First-principles data

Crystal & Symmetry & System & Method & Remark & Result & experimental value \\
\hline
Y2Co5P2 & P4/mmm & - & PBEsol & - & net magnetic moment μ 0.06 μB per atom & - \\
tetragonal TeO$_3$ & P-42$_1$c & - & SOGGA11 & - & median of the energy distribution of optical transitions 5.588 eV & - \\
triclinic C$_{22}$H$_8$S$_6$ & P-1 & at 0.5 gigapascals & HISS & doubtful & electron band mass 7.39 m₀ & - \\
monoclinic Y$_5$Ge$_2$O$_{12}$ & C2/m & -1.2% axial strain in the [100] direction & PBEsol & - & volume 12.5 Å^3/atom & - \\
hexagonal InZn$_4$Pt$_2$Si & P-6m2 & - & HSE06 & doubtful: it includes the strain energy of another functional's geometry & formation energy -0.36 eV per atom & - \\
orthorhombic AlAu$_3$Pd$_3$Ni & C222 & - & SevenNet-0 (machine-learned potential) & doubtful: it relaxed to a cell whose proportions differ from the given one's by over 8% & B$_0$ 154 GPa & - \\
hexagonal Pd$_3$PtGe$_2$ & P-6m2 & in the PtNi$_3$Ge$_2$ lattice & N12 & - & electronic DOS in a window of about ±0.2 eV centered on the Fermi energy 0.368 states/eV per atom & - \\
L10 PtNi & P4/mmm & shear strain of +4.5% between the [001] and [100] directions & r2SCAN+SOC & - & net magnetic moment μ 0.60 μB per atom & unstrained Ni0.5Pt0.5 (alloy, Fm-3m): saturation moment per atom = 0.22 μB (average moment per atom) \\